Calculated properties

Compound & Space group & System & Method & Result \\
\hline
rhombohedral LuGeSe$_{3}$(0001) surface & R$\bar{3}$ & - & r2SCAN+rVV10 & ionization energy 6.52 eV \\
BeGa19Nb4PO40 & P1 & - & DFT-r2SCAN & net magnetic moment 0.00 μB/atom \\
monoclinic Na$_{5}$Ca$_{7}$Co$_{4}$N$_{12}$ (sodium calcium cobalt nitride) & Pm & - & DFT-r2SCAN & volume 14.9 Å³/atom \\
tetragonal GdLu$_{2}$Al$_{5}$O$_{12}$ (gadolinium lutetium aluminum oxide) & I4$_{1}$22 & - & r2SCAN+rVV10 & formation energy -3.60 eV/atom \\
orthorhombic Zn$_{4}$Ta$_{2}$O$_{9}$ (zinc tantalum oxide) & Pbcn & - & a hybrid's calculation of manganese's light (HSE06 ΔSCF on r2SCAN+U's structure, scaled to measurement) & energy of Mn²⁺'s emission 1.69 eV \\
LiMgCd4Zn5InS12 & P2/m & (001) surface & HSE06, as a correction to r2SCAN+rVV10 & ionisation energy by HSE06 at the most stable face 7.41 eV; electron affinity by HSE06 4.70 eV \\
monoclinic Zn$_{2}$Al$_{2}$Se$_{5}$ (zinc aluminum selenide) & C2 & As replacing Se & r2SCAN, against HSE06's band edges & defect's donor level, below the conduction-band bottom 2.62 eV; defect's acceptor level, above the valence-band top 1.50 eV; defect's deepest level, from the nearer band edge 1.50 eV; peak of the defect's emission 0.97 eV; defect's classical barrier to capture 0.43 eV \\
monoclinic La$_{2}$CdAs$_{2}$P$_{2}$ & P2$_{1}$ & - & DFT-r2SCAN & formation energy -1.08 eV/atom \\
W10Ge10Si9 & C2/m & - & DFT-r2SCAN & volume 15.1 Å³/atom \\
B$_{4}$Co$_{4}$Nd & P4$_{2}$/n & - & DFT-r2SCAN & formation energy -0.39 eV/atom \\
ZrAl2Si & I4/mmm & - & DFT-r2SCAN & net magnetic moment 0.00 μB/atom \\
rhombohedral PbLaMgTaO$_{6}$ & R3 & - & an optimally tuned hybrid with spin-orbit coupling & calculated band gap 4.83 eV \\